Simulation summary

crystal  symmetry  case  functional  remark  result  experiment
A15 Ti3Au  -  Co atom occupying an Au lattice site (Co_Au), with 12.5% cobalt  LDA  -  DOS near E_F (about ±0.4 eV) 1.191 states/eV per atom  -
alpha-TiAu  -  Re atom occupying a Ti lattice site (Re_Ti), substituted fraction x = 1/16  AM05  -  DOS near E_F (about ±0.4 eV) 0.657 states/eV per atom  -
Pb2TaRuO6 (11-20) surface  #148  11.3 Å thick layer  r²SCAN  -  computed band gap E_g 0.16 eV  -
Sr2OPo (100) surface  #129  9.6 Å thick layer  HSE06  -  computed lowest direct band-gap energy E_dir 1.906 eV  -
Au5CuSn6  P-31m  (11-20) surface, 7.4 Å film  PBEsol  -  E_vac − E_F 4.28 eV  -
Ti5Te4  #87  -  PBEsol+DMFT  -  largest local d moment surviving at long times in the paramagnet 0.253 μ_B; maximum equal-time d-shell moment 1.705 μ_B  -
Ca5Ir2Bi  #69  neutral vacancy on the Ir sublattice (V_Ir), supercell of 32 atoms  r²SCAN  doubtful: the result may have an error that comes from the set-up or the analysis  average nearest-neighbor outward relaxation at the defect site -0.003 Å  -
Sc3RhGaAl2Sn2  -  (010) thin film, ~12 Å thick ({10-10} of the parent hexagonal lattice)  r²SCAN  -  DOS near E_F (about ±0.2 eV) 0.478 states/eV per atom  -
Zr5C4N  #71  -  r²SCAN  -  DOS near E_F (about ±0.4 eV) 0.156 states/eV per atom  -
scheelite-type ZrSiO4  -  -  GW (G0W0 from HSE06)  -  computed widest gap in the density of states around E_F 6.780 eV; computed energy gap between occupied and unoccupied states 6.780 eV  ZrSiO4 (phase not stated): band gap 6.5 eV (approximate)
Mg2Sc2Ir4B  #139  -  r²SCAN  -  DOS near E_F (about ±0.2 eV) 0.246 states/eV per atom  -
Zr6NiGa2  #189  neutral vacancy on the Zr sublattice (V_Zr) (14-fold site), supercell of 27 atoms  r2SCAN+rVV10  -  DOS near E_F (about ±0.4 eV) 0.991 states/eV per atom  -
CrNbCN  #160  -  PET-OMat-S (machine-learned potential)  -  formation energy from the elements -0.44 eV/atom  -
La3Cr2N6  I4/mmm  (101) surface, 11.2 Å film  PBEsol  -  DOS near E_F (about ±0.2 eV) 0.468 states/eV per atom; spin polarization ratio near the Fermi energy 27.77 %  -
Ca2CdO3 (10-10) surface  #164  5.9 Å thick layer  HSE06  -  ionization potential 5.52 eV  -
HfTaSe2Te2  Cm  sheet, 3 layers  GAM  doubtful  E_vac − E_F 4.22 eV  -
SrTeO4 (010) surface  #13  18.1 Å thick layer  HISS  -  computed lowest direct band-gap energy E_dir 4.798 eV  -
SnPb5S3TeSe2  Cm  -  r²SCAN  -  volume 28.9 A^3/atom  -
La2PdCuGe2  #187  Si atom occupying a Ge lattice site (Si_Ge) (next to 3 Pd), with 25% silicon  PBEsol  -  DOS near E_F (about ±0.4 eV) 0.670 states/eV per atom  -
CdZn6O7  #44  -  ωB97X  -  computed widest gap in the density of states around E_F 7.037 eV; computed energy gap between occupied and unoccupied states 7.037 eV  -
MgTa2O6  #136  -  LDA  -  computed widest gap in the density of states around E_F 2.831 eV; computed energy gap between occupied and unoccupied states 2.831 eV  band gap 4.28 eV (absorption edge in optical transmission)
MnAl  #221  Re atom occupying an Al lattice site (Re_Al), substituted fraction x = 1/16  r²SCAN  doubtful  net magnetic moment of the simulation cell (spin only) 52.81 μ_B  -
La2Pt3InGa4  C222  -  rev-vdW-DF2  -  DOS near E_F (about ±0.4 eV) 0.554 states/eV per atom  -
ordered In0.3Ga0.5Al0.2P0.6As0.4  #5  -  PET-OMAD-S (machine-learned potential)  -  volume 22.7 A^3/atom  -
Sr2Pd3  #15  Ca atom occupying a Sr lattice site (Ca_Sr), substituted fraction x = 1/12  SevenNet-l3i5 (machine-learned potential)  -  substitution energy -0.07 eV  -
ordered W0.25Mo0.75  #223  neutral vacancy on the W sublattice (V_W), supercell of 32 atoms  PBEsol  -  DOS near E_F (about ±0.4 eV) 0.680 states/eV per atom  -
IrRh2Pt  P4/mmm  (110) surface, 5.7 Å film  r²SCAN  -  E_vac − E_F 5.25 eV  -
ordered Cd0.5Hg0.5S0.25Se0.75  #160  Br atom occupying a Se lattice site (Br_Se) (next to 3 Cd and 1 Hg), substituted fraction x = 1/12  PBEsol  -  substitution energy 0.00 eV  -
Hf3ZrC4  Pm-3m  neutral Zr-on-Hf antisite, 64-atom cell, from the pure elements  r²SCAN  -  ΔE_f 0.16 eV  -
HfNb7C6Si2  #156  -  SevenNet-l3i5 (machine-learned potential)  -  bulk modulus B 206 GPa  -
Co3Si  -  (100) film, about 8 Å thick  PBEsol  -  a 4.220 Å; length of lattice vector b 4.929 Å; ⟨d_NN⟩ 2.408 Å; geometric thickness (center to center of the outermost atoms) 6.023 Å  -
Ra2PbTeO6 (110) surface  #225  6.2 Å thick layer  PBEsol  -  ionization potential 5.18 eV  -